DFT results

ordered Ca2Pd2Zn0.5Hg0.5 (C2/m); PET-OMat-S (machine-learned potential); cell volume per atom 22.6 Å^3/atom
CdZn2O3 (Imm2); DFT (LDA); cell volume per atom 12.8 Å^3/atom
Al2O3 (R3m), +1.5% biaxial strain in the (0001) plane; PET-MAD-S 1.6 (machine-learned potential); cell volume per atom 9.3 Å^3/atom; vs experiment: unstrained Al2O3 (R-3c): volume 8.50 Å³/atom (diffraction)
HfCu2 (P6/mmm); HISS; cell volume per atom 15.1 Å^3/atom
W4Rh (R-3m); DFT (r2SCAN); cell volume per atom 15.6 Å^3/atom
RuNiGe (P4/nmm); hybrid DFT (HSE06); cell volume per atom 13.1 Å^3/atom
CaF2-type NiSi2, +2% uniaxial strain along [110]; optB88-vdW; cell volume per atom 13.7 Å^3/atom; vs experiment: unstrained NiSi2 (Fm-3m): volume 13.17 Å³/atom (diffraction)
Hf4GaC2Se (P-6m2); PET-OMAD-S (machine-learned potential); cell volume per atom 15.7 Å^3/atom
NbRh (Pm-3m); MACE-MPA-0 (machine-learned potential); cell volume per atom 16.6 Å^3/atom; vs experiment: NbRh (P4/mmm): volume 15.38 Å³/atom (diffraction)
ordered RhCd0.5Hg1.5 (Cmmm); HISS+SOC; cell volume per atom 17.6 Å^3/atom
ordered In0.5Ga0.5S0.5Te0.5 (P-3m1), -1.5% biaxial strain in the (0001) plane; PET-MAD-S 1.6+D3(BJ) (machine-learned potential); cell volume per atom 27.4 Å^3/atom
cubic CdO2 (Pa-3); PET-MAD-S 1.6 (machine-learned potential); cell volume per atom 12.5 Å^3/atom